DFT results

With PET-MAD-S 1.6 (machine-learned potential), we obtain for cubic Fr2PdF6 (space group Fm-3m) a Voigt–Reuss–Hill shear modulus of 17.47 GPa, an E_Hill of 44.81 GPa, an elastic stiffness constant C11 of 50.70 GPa, an elastic stiffness constant C12 of 26.15 GPa, an elastic stiffness constant C44 of 22.13 GPa and a Voigt-Reuss-Hill Poisson ratio ν_VRH of 0.282.
Calculations on rhombohedral K2Li2SrP2 (space group R-3m) with r2SCAN yield a mass density of 1.946 g/cc, an average distance from each atom to its closest neighbor of 2.873 Å, a length of lattice vector a of 4.508 Å, a c of 35.15 Å and an average of the 11 shortest interatomic distances from the K site of 3.767 Å.
With PET-OMat-S (machine-learned potential), we obtain for tetragonal Nd2MnReGa2 (space group P-4m2) (remark: without LO-TO splitting) a top zone-centre optical mode of 207 cm-1.
Calculations on tetragonal RhPt5 (space group P4/mmm) with LDA yield a density of states within about 0.2 eV of the Fermi energy of 1.824 states/eV per atom.
Calculations on orthorhombic Sn3Si6C (space group Imm2) (-0.5% biaxial strain in the (001) plane) with PBEsol (remark: doubtful: the k-mesh, or the interpolation on it, may be too coarse) yield a density of states within about 0.2 eV of the Fermi energy of 0.139 states/eV per atom.
With HSE06, we obtain for tetragonal Rb2GeBr2I2 (space group I4/mmm) a computed bandgap energy of 1.75 eV.
Calculations on tetragonal Ru4Pd4Ni (space group I4/mmm) (+2% uniaxial strain along [001]) with LDA yield a density of states within about 0.2 eV of the Fermi energy of 1.493 states/eV per atom.
With MS-PBEl, we obtain for tetragonal HoPo (space group I4/mmm) (+1% biaxial strain in the (001) plane) a computed bandgap energy of 0.00 eV.
With PBEsol, we obtain for monoclinic MnPtSi2 (space group P21) (no spin) a length of lattice vector a of 4.566 Å, a b lattice parameter of 4.543 Å, a c of 4.976 Å, a mass density of 9.853 g/cc and an average distance from each atom to its closest neighbor of 2.331 Å.
With r2SCAN, we obtain for CuGeO3 (space group P21/c) (-1.5% biaxial strain in the (001) plane) a V/N of 10.1 Å3/atom. Measurements on unstrained CuGeO3 (Pmma) find a volume of 11.95 Å³/atom (diffraction).
With LDA, we obtain for a two-dimensional crystal of PuBr3 a maximum atom-resolved spin moment of 4.844 Bohr magnetons.
With r2SCAN, we obtain for orthorhombic TaCr2Co5 (space group Cmmm) a computed bandgap energy of 0.00 eV.
With BEEF-vdW, we obtain for trigonal Os2Co3Ge (space group P-3m1) (remark: doubtful) a V/N of 12.6 Å3/atom.
With LDA, we obtain for HfSeBr2 (space group R3m) (remark: doubtful: it relaxed to a cell whose proportions differ from the given one's by over 8%) a computed lowest direct bandgap of 1.676 eV.
With PBEsol, we obtain for PMCA Ag2ZnSnS4 (P-42m order with 67% unlike pairs) a relative energy vs. P-42c ordering of 8.885 meV/atom.
With PET-OMAD-S (machine-learned potential), we obtain for orthorhombic CrMn3Ni2 (space group Amm2) (+2.4% biaxial strain in the (001) plane) a strain energy of 12.98 meV/atom and a mean in-plane stress σ∥ (positive = tensile) of 8.176 GPa.
Calculations on rhombohedral In6AlSb7 (space group R3m) (-1% uniaxial strain along [0001]) with PET-OMAD-S (machine-learned potential) yield a strain energy of 0.801 meV/atom and a uniaxial stress (+ tensile, − compressive) of -0.726 GPa.
With r2SCAN, we obtain for CePt4In (space group F-43m) (-2% biaxial strain in the (001) plane) a V/N of 18.1 Å3/atom.
Calculations on rhombohedral Ca3MgC4N8 (space group R-3m) with PBEsol yield a formation energy per atom of -0.85 eV per atom.
With r2SCAN, we obtain for orthorhombic Ag3NbSeTe3 (space group Ima2) (Cm order with 42% unlike pairs) a harmonic mean of the directional hole effective masses of 0.495 m_e and a relative energy vs. R3m ordering of 2.668 meV/atom.
With r2SCAN, we obtain for rhombohedral La2Rh3Hg (space group R-3m) a mass density of 10.81 g/cc, an average distance from each atom to its closest neighbor of 2.845 Å, a length of lattice vector a of 5.694 Å, a c of 12.91 Å and an average of the 6 shortest interatomic distances from the Hg site of 2.708 Å.
With PBEsol, we obtain for pyrochlore Y2V2O7 a V/N of 11.2 Å3/atom.
Calculations on trigonal P2Se3 (space group P-3m1) with r2SCAN+D3(BJ) yield an elastic stiffness constant C33 of 48.97 GPa, an elastic stiffness constant C44 of 9.77 GPa and a Voigt-Reuss-Hill Poisson ratio ν_VRH of 0.265.
Calculations on Fe2AlS2 (space group I4/mmm) with PET-OMat-S (machine-learned potential) yield a minimum optical phonon frequency ω_min at the Γ point (imaginary modes negative) of -127.0 cm-1.
With PBEsol, we obtain for orthorhombic TaMo2 (space group Cmmm) a density of states within about 0.2 eV of the Fermi energy of 0.492 states/eV per atom.
With PBEsol, we obtain for TiTaW3 (space group Fmm2) a V/N of 16.0 Å3/atom.
With r2SCAN+D3(BJ), we obtain for monoclinic Hf2TiTe6 (space group C2/m) a V/N of 30.4 Å3/atom.
Calculations on orthorhombic PtAgCuAl (space group Pmmm) with PBEsol yield a minimum optical phonon frequency ω_min at the Γ point (imaginary modes negative) of 88.20 cm-1.
With r2SCAN, we obtain for monoclinic WNb2Ge2Si4 (space group C2/m) (+3% uniaxial strain along [001]) a distance from W to its farthest first-shell neighbor of 2.814 Å and an average transverse strain of -0.618 %.
Calculations on UMo6S8 (space group R-3) (+3% biaxial strain in the (10-10) plane) with PET-OMat-S (machine-learned potential) yield a strain energy of 17.78 meV/atom and a mean in-plane stress σ∥ (positive = tensile) of 4.833 GPa.
With r2SCAN, we obtain for tetragonal VNi2Al (space group P4/mmm) (+2% biaxial strain in the (001) plane) a length of lattice vector a of 2.703 Å, a c of 6.485 Å, a mass density of 6.846 g/cc, an average distance from each atom to its closest neighbor of 2.481 Å, a minimum distance from Al to its nearest neighbors of 2.456 Å and a distance from Al to its farthest first-shell neighbor of 2.703 Å.
Calculations on güggenite (MgCu2O3) (-1% uniaxial strain along [100]) with optPBE-vdW yield a strain energy of 0.887 meV/atom and a uniaxial stress (+ tensile, − compressive) of -2.502 GPa.